First-principles data

| crystal | space group | case | theory | remark | result | experimental value |
|---|---|---|---|---|---|---|
| TiIrZn<sub>2</sub> intermetallic | F-43m, cubic | - | PBEsol+DMFT | - | largest lasting moment of a d shell in the paramagnet 0.185 μB; largest instantaneous moment of a d shell 1.643 μB | - |
| trigonal AcBi2Li2Rb | P-3m1 | - | MACE-MPA-0 (machine-learned potential) | - | shear modulus (Hill average) 13.22 GPa; Young's modulus (Hill average) 31.43 GPa; elastic constant C11 43.85 GPa; elastic constant C12 1.18 GPa; elastic constant C13 11.74 GPa; elastic constant C33 19.51 GPa | - |
| Eu2H3Br | P-3m1 | (11-20) surface, 4.0 Å film | hybrid DFT (HSE06) | - | largest spin moment on one atom 6.726 μB | - |
| ZrTiTe4 | P2/m | Bi substituting for Zr, 1 in 4 | r2SCAN+rVV10+SOC | - | density of states within about 0.4 eV of the Fermi level 0.302 states/eV per atom | - |
| LiCO2 | P21/c | B substituting for C, 1 in 8 | vdW-DF-cx | - | net spin moment of the cell 1 μB; largest spin moment on one atom 0.190 μB | - |
| F1 La1 S1 | P-6m2, hexagonal | - | DFT (r2SCAN) | - | volume 20 Å³/atom | F1 La1 S1 (P4/nmm): volume 19.09 Å³/atom (diffraction) |
| FeZn<sub>2</sub> intermetallic | I4/mmm, tetragonal | (110) face, film thickness 9.1 Å | DFT (LDA) | doubtful | spin polarisation near the Fermi level -26.18 % | - |
| Ag1 C1 N1 O1 | P2<sub>1</sub>/m, monoclinic | - | HSE06+D3(BJ) | - | calculated widest gap near the Fermi level 4.447 eV; calculated gap between filled and empty levels 4.447 eV | - |
| BaCaPt<sub>2</sub>Ga<sub>2</sub> intermetallic | P-3m1, trigonal | Hf<sub>Ca</sub>, site fraction 1/4 | AM05 | - | density of states within about 0.4 eV of the Fermi level 0.619 states/eV per atom | - |
| Ge1 O8 Zr3 | I-42m, tetragonal | Si<sub>O</sub> (4-fold site), site fraction 1/16 | hybrid DFT (HSE06) | - | lattice constant a 5.235 Å; lattice constant c 10.34 Å; mean distance from the doped site to its nearest neighbour 1.763 Å; change in volume per atom 7.109 % | - |
| tantalum molybdenum nitride (Ta<sub>2</sub>MoN<sub>3</sub>) | P-62m, hexagonal | Ta<sub>Mo</sub>[0], simulation box of 36 atoms | LAK | doubtful: the cells may differ in a second way, such as a distortion that only some of them made, so their differences needn't come from the stated change | density of states within about 0.4 eV of the Fermi level 0.269 states/eV per atom | - |
| magnesium bismuth oxide (MgBiO<sub>3</sub>) | R-3, rhombohedral | (11-20) face, film thickness 5.6 Å | DFT (PBEsol) | - | surface energy 0.6 J/m2 | - |